First-principles data

Al5PAsSb3 (R3m) was studied in SevenNet-0 (machine-learned potential) (remark: without LO-TO splitting), where its highest-frequency Γ mode without LO–TO splitting equals 407 cm^-1.

hcp rhodium metal (P63/mmc, No. 194) (external pressure of 4 GPa) was studied in LDA (remark: doubtful), where its Fermi velocity averaged over the Fermi surface equals 4.107 10⁵ m/s.

Within HISS, B2GaP3 (P3m1, No. 156) is found to have a computed bandgap energy of 1.0 eV.

Within SevenNet-l3i5 (machine-learned potential), LuAlNb2O8 (Cm) is found to have an atomic volume of 14 Å^3/atom.

InLuO8V2 (I-4m2, No. 119) was studied in r2SCAN, where its mean clamped-ion dielectric constant equals 4.335, its n_avg (long-wavelength limit, mean over directions) equals 2.082 and its birefringence Δn (n_e − n_o) equals 0.158.

ilmenite-type magnesium metasilicate was studied in HSE06+D3(BJ), where its computed direct band gap equals 8.393 eV. In the lab, MgSiO3 (enstatite, Pbca) shows a band gap of 8.8 eV (300 K, normal-incidence specular reflectance).

Au2CrO2 (P-3m1) (-1% biaxial strain in the (0001) plane) was studied in r2SCAN (remark: doubtful: the k-mesh, or the interpolation on it, may be too coarse), where its total magnetic moment per atom equals 0.5 μ_B/atom.

PbSe3Te2Zn4 (Cm, No. 8) was studied in PBEsol, where its v_t (polycrystal) equals 1.554 km/s and its θ_D from the mean sound velocity equals 174.1 K.

AsCuSe (P-3m1, No. 164) was studied in PBEsol, where its formation energy equals -0.1 eV/atom.

Within PBEsol, AlGaTe3 (Cc, No. 9) is found to have a computed bandgap energy of 0.8 eV.

Sc2InAl2GaN6 (Pm) was studied in G0W0+BSE, where its real part of the complex refractive index at 589 nm with excitonic effects equals 2.698.

bismuth sulfide chloride (P63mc, No. 186) was studied in HSE06@PBE, where its computed bandgap energy equals 2.3 eV. Experimentally, BiSCl (Pnma) has a band gap of 1.9 eV (powder).

GeN2Sr (I-42d, No. 122) was studied in HSE06, where its length of lattice vector a equals 5.619 Å, its c-axis lattice parameter equals 7.245 Å, its density equals 5.468 g/cm3 and its average nearest-neighbor distance ⟨d_NN⟩ equals 2.049 Å.

Within BEEF-vdW, Mg4Rh3Cu (R-3m) is found to have a D(E) averaged from about 0.2 eV below to about 0.2 eV above E_F of 0.349 states/eV per atom.

AlGa4P5 (Imm2, No. 44) was studied in r2SCAN0, where its computed bandgap energy equals 3.1 eV.

Within PET-OMat-S (machine-learned potential), CaLuS2 (R-3m, No. 166) is found to have a compression modulus of 76 GPa.